Compound  Symmetry  Case  Functional  Remark  Result  lab value
YCoGa5  P4/mmm  on the lattice of UCoGa5  HSE06 hybrid DFT  -  calculated energy gap 0.00 eV  unstrained YCoGa5 (P4/mmm): band gap = 0 eV (a metal, no gap)
SrBPO₅ (strontium borophosphate)  P3₂21, No. 154  lattice parameters set to BaBPO₅ values  HSE06 hybrid DFT  -  absorption edge at α = 10 μm⁻¹ 8.774 eV; R at 589 nm 5.267 %; 589 nm refractive index 1.596; optical constant k at λ = 589 nm 0.000; 193 nm refractive index 1.727; optical constant k at λ = 193 nm 0.000  -
InBiSe₂  C2/c, No. 15  -  r2SCAN meta-GGA  -  formation energy from the elements -0.42 eV atom⁻¹  -
Ni₈AgAu₃  P6̄m2, No. 187  -  PET-OMat-S (machine-learned potential)  without LO-TO splitting  ω_max(Γ) 240 cm^-1  -
Au₂AgSn₄  R3̄m, No. 166  P = 3 GPa  r2SCAN meta-GGA  -  relative volume variation -3.562 %  -
NaLaSn₂O₆  P4/mmm, No. 123  -  r2SCAN meta-GGA  -  formation energy from the elements -2.36 eV atom⁻¹  -
BePbPSb  Cc  on the lattice of BeSnPSb  HISS  -  DOS within ~0.2 eV of EF 0.015 states/eV per atom  -
4H-germanium  -  shear strain of +3% between the [112̄0] and [11̄00] directions  DFT (PBEsol)  doubtful: the k-mesh, or the interpolation on it, may be too coarse  R at 589 nm 49.09 %; 589 nm refractive index 4.869  unstrained Ge (Fd-3m): refractive index = 3.99 (optical region)
AlSnSb  P3̄m1, No. 164  -  MACE-MPA-0 (machine-learned potential)  -  Voigt–Reuss–Hill shear modulus 11.69 GPa; E_Hill 32.22 GPa; stiffness matrix element C11 68.29 GPa; stiffness matrix element C12 38.21 GPa; stiffness matrix element C13 31.12 GPa; stiffness matrix element C33 59.97 GPa  -
Sc₂MnCuSi₄  Amm2, No. 38  -  r2SCAN meta-GGA  -  volume 14.4 A^3/atom  -
Cd₂Pb₃SnS₆  P3m1, No. 156  -  vdW-DF2  -  volume 27.0 A^3/atom  -
PuCo3  R-3m  +1% biaxial strain in the (0001) plane  r2SCAN meta-GGA  -  magnetization M 1.96 μ_B/atom  -
Ba2InGaO5  Cm  +1% biaxial strain in the (001) plane, other dimensions held  SG4  -  harmonic average of the effective mass of holes over crystal directions 3.975 m_e; strain energy 1.864 meV atom⁻¹; average in-plane stress (σxx + σyy)/2 (tensile > 0) 2.170 GPa  -
CdHg₂Zn₂Se₅  R3m, No. 160  -  r2SCAN meta-GGA  -  formation energy from the elements -0.56 eV atom⁻¹  -
Cd₅HgS₃Te₃  Cm, No. 8  +1.6% biaxial (001) strain at constant perpendicular cell length  HSE06 hybrid DFT  doubtful: two programs disagree under PBEsol  strain energy 4.778 meV atom⁻¹  -
C6H8Cl2N2Ni  P2/c  at 4.5 GPa  r²SCAN+rVV10  without LO-TO splitting  ω_max(Γ) 3287 cm^-1  -
Pb₂CoO₂Cl₂  I4/mmm, No. 139  -  rev-vdW-DF2  -  formation energy from the elements -1.13 eV atom⁻¹  -
Pd₄AuCuSn₂  Pmmm, No. 47  (001)-plane biaxial strain: -3%  r2SCAN meta-GGA  -  DOS within ~0.2 eV of EF 0.490 states/eV per atom; strain energy 16.54 meV atom⁻¹; average in-plane stress (σxx + σyy)/2 (tensile > 0) -5.980 GPa  -
K4Cu2AsSb  Amm2  -3% uniaxial strain along [100]  HSE06 hybrid DFT  -  volume 30.5 A^3/atom  -
V₂WO₈  P1, No. 1  P1 chemical order, 75% hetero-pairs  r²SCANh  doubtful: it includes the strain energy of another functional's geometry  total energy with respect to the Cm configuration with 20% unlike-atom pairs 8.045 meV atom⁻¹  -
B3 beryllium telluride  -  -1.2% strain applied along the [110] axis  DFT-LDA  -  calculated energy gap 1.67 eV  unstrained BeTe (zinc blende, F-43m): band gap = 2.8 eV (300 K, indirect, optical reflection)
Cu₅Co₇  P3m1, No. 156  -  PBEsol+SOC  -  DOS within ~0.4 eV of EF 0.873 states/eV per atom; highest spin moment of any atom 1.613 μ_B; magnitude of the largest atomic orbital magnetic moment 0.075 μ_B  -
Mn₃CdGe₂  P6/mmm, No. 191  -  DFT (PBEsol)  without LO-TO splitting  ω_max(Γ) 334 cm^-1  -
Cd₂AlBiO₆  R3, No. 146  -  QSGW  -  calculated minimum direct band gap 2.796 eV  -
AgPd₂Zn  Fm3̄m, No. 225  -  r2SCAN meta-GGA  -  density 10.65 g/cm3; avg. NN distance rNN 2.694 Å; length of lattice vector a 6.222 Å; mean distance d_avg of the 8 nearest atoms from the Ag site 2.694 Å  -
In₃Ga₄NAs₆  Cm, No. 8  -  r2SCAN meta-GGA  -  mean distance d_avg of the 4 nearest atoms from the N site 2.200 Å  -
corundum-type diindium trioxide  -  shear strain of +6.75% between the [11̄00] and [112̄0] directions  HLE16  -  calculated minimum direct band gap 2.234 eV  unstrained In2O3 (cubic, Ia-3): band gap = 2.8 eV
Fe3Pt  Cmmm  on the lattice of Fe3Ni  PBEsol+DMFT  -  largest lasting magnetic moment of any d shell in the paramagnetic regime 1.748 μ_B; instantaneous d-shell moment (maximum over sites) 2.315 μ_B  -
PtHg₇  Fm3̄m, No. 225  -  MACE-MPA-0 (machine-learned potential)  -  stiffness matrix element C11 33.28 GPa; stiffness matrix element C12 32.45 GPa; stiffness matrix element C44 -9.91 GPa  -
TaNbS₄  Pc, No. 7  -  rev-vdW-DF2  doubtful: the cells may differ in a second way, such as a distortion that only some of them made, so their differences needn't come from the stated change  DOS within ~0.4 eV of EF 0.677 states/eV per atom; energy relative to the ordered Pm structure 0.993 meV atom⁻¹  -
HgCdZnSe₃  Imm2, No. 44  -  DFT (PBEsol)  -  formation energy from the elements -0.46 eV atom⁻¹  -
Fe₅Pt₄Co  P4/mmm, No. 123  -  DFT (PBEsol)  -  stiffness matrix element C13 176.3 GPa; stiffness matrix element C33 329.5 GPa; stiffness matrix element C44 122.1 GPa; highest spin moment of any atom 2.905 μ_B; polycrystalline Poisson's ratio ν (Hill average) 0.302; aggregate compressional wave velocity VP 5.049 km s⁻¹  -